DFT results

1. (11-20) Zr3Cu4Ge2 surface (space group P-62m, No. 189): the study of adsorption in HSE06+D4 (starting from r2SCAN's structures) adsorption energy of H by HSE06+D4 -1.18 eV, adsorption energy of OH by HSE06+D4 -2.44 eV, adsorption energy of H less that of OH by HSE06+D4 1.26 eV
2. Ruddlesden-Popper SrLa2Al2O7: r2SCAN meta-GGA static dielectric constant 21.8; vs measured: SrLa2Al2O7 (alloy, I4/mmm): static permittivity = 18.8 (microwave dielectric measurement)
3. ScAsSe (space group Pnma, No. 62): DD-RSH-CAM with spin-orbit coupling calculated band gap 0.33 eV
4. rhombohedral perovskite LaGaO3, neutral point defect V_O, O-rich: r2SCAN meta-GGA formation energy 5.63 eV
5. (100) BiOS surface (space group Cmce, No. 64): HSE06, as a correction to r2SCAN+rVV10 ionisation energy by HSE06 5.22 eV, electron affinity by HSE06 4.15 eV
6. (130) Ti4NiC2 surface (space group Cmcm, No. 63): RPBE adsorption energy of H by RPBE -1.00 eV
7. In3AsSe6 (space group P-1, No. 2): r2SCAN meta-GGA electronic permittivity by r2SCAN 8.67
8. YSc2O4 (space group Pm): r2SCAN meta-GGA density 4.97 g/cm³, energy above competing phases 64 meV/atom, cohesive energy 6.98 eV/atom, states at Fermi level 0.09 per eV per atom